First-principles data

Calculations on γ-CuI (F-43m) with DFT-PBEsol yield a volume of 26.2 Å³ per atom. As measured, it has a volume of 29.08 Å³/atom (diffraction).
With DFT-PBE, we obtain for Mn2CoNiSb2 (R3m) (+0.8% biaxial strain in the (11-20) plane) a volume of 16.9 Å³ per atom.
With DFT-PBE, we obtain for AgBiO₂ (Pmc2₁, orthorhombic) (biaxially strained by -2% in the (001) plane) a volume of 16.6 Å³ per atom.
Calculations on CsLaMoO₅ (P4/nmm, tetragonal) (under an applied pressure of 6 GPa) with DFT-PBEsol (remark: doubtful) yield a hole mass (harmonic mean over directions) of 2.634 m_e.
Calculations on Ba₄O₁₀PtTi₂ (Cmce, orthorhombic) (+1% strain applied along the [010] axis) with DFT-PBEsol yield a volume of 14.7 Å³ per atom. Experimentally, unstrained Ba4O10PtTi2 (Cmce) has a volume of 14.81 Å³/atom (diffraction).
Calculations on SnSi2O6 (C222) (+3% biaxial strain in the (100) plane, other dimensions held) with HSE06@PBE yield a computed smallest direct gap of 4.611 eV.
With DFT-PBE, we obtain for ordered Ge₀.₅Si₀.₅O₂ (C2, monoclinic) (biaxially strained by +1.6% in the (001) plane) (remark: doubtful) a hole mass (harmonic mean over directions) of 3.321 m_e.
Calculations on MnFe2Co (Cmmm) (+4.5% biaxial strain in the (100) plane) with DFT-PBEsol (remark: doubtful) yield an energy relative to the unstrained cell of 38.13 meV/atom.
With DFT-HSE06, we obtain for a free-standing 2D crystal of Mo₃SSe₅ (under an in-plane biaxial strain of +0.75%) a computed smallest direct gap of 1.870 eV.
Calculations on AlB₃N₃P (Imm2, orthorhombic) with MS2 yield a computed band gap of 1.47 eV.
Calculations on HfTi2IrSi4 (Pm) (+2.4% biaxial strain in the (001) plane, other dimensions held) with MACE-MPA-0 (machine-learned potential) yield an energy relative to the unstrained cell of 15.71 meV/atom and a mean in-plane stress, positive in tension of 6.564 GPa.
With PBE+D3(BJ), we obtain for Ca₃CdF₈ (Cmmm, orthorhombic) (-3% strain applied along the [001] axis) a computed band gap of 5.05 eV.
Calculations on AsBiNi₂ (P6̄m2, hexagonal) (biaxially strained by -0.75% in the (0001) plane) with DFT-PBEsol yield a lattice constant a of 3.784 Å, a lattice constant c of 5.263 Å, a density of 10.21 g/cm³, a mean distance to the nearest neighbour of 2.466 Å, a shortest distance from As to its first shell of neighbours of 2.487 Å and a longest distance from As to its first shell of neighbours of 2.487 Å.
With WC, we obtain for KNaH2Te2 (Pm) (+3.6% uniaxial strain along [010]) a volume of 26.2 Å³ per atom.
With PBE+D3, we obtain for ordered In₀.₄Ga₀.₄Al₀.₂N (C222₁, orthorhombic) a hole mass (harmonic mean over directions) of 0.284 m_e.
With DFT-PBEsol, we obtain for CNZr₂ (P4/mmm, tetragonal) (sheared by +2.4% between the [110] and [001] axes) a density of states within about 0.4 eV of the Fermi level of 0.258 states/eV per atom, an energy relative to the unstrained cell of 3.548 meV/atom and a shear stress of 3.866 GPa.